DFT results

Crystal; Space group; System; Method; Remark; V/N [Å³/atom]; observed
WNbS2Te2; P3m1; -; rev-vdW-DF2; -; 22.8; -
SnRuAs2; R3m; under an applied pressure of 1 GPa; TPSS; -; 24.1; -
lanthanum copper oxysulfide; P4/nmm; -; PET-OMat-S (machine-learned potential); -; 17.0; volume 17.00 Å³/atom (diffraction)
Ag2MnV3O8; R3m; -; SevenNet-0 (machine-learned potential); not the ground state; 12.7; -
tetragonal lead(II) titanate; -; -3% biaxial strain parallel to (001); DFT-PBEsol; -; 13.1; unstrained PbTiO3 (P4mm): volume 12.67 Å³/atom (158 K, diffraction)
Rh5PtB6; R32; +0.5% biaxial strain parallel to (0001); DFT-PBEsol; -; 10.1; -
Ta2VN3; P-6; +1.6% strain applied along the [1-100] axis; DFT-PBEsol; -; 10.6; -
Ge4SSe2Te; Pm; -1.5% uniaxial strain along [100]; r²SCAN+rVV10; -; 24.1; -
bcc elemental chromium; -; -; DFT-r2SCAN; -; 11.2; volume 11.99 Å³/atom (diffraction)
Ag3Au3Sn2; Pm; -; DFT-PBEsol; -; 18.3; -
Ti7NiSi8; Cm; at 16 GPa; DFT-PBE; -; 13.4; -
Ti3Si3N8; P-6; -; DFT-PBEsol; -; 12.1; -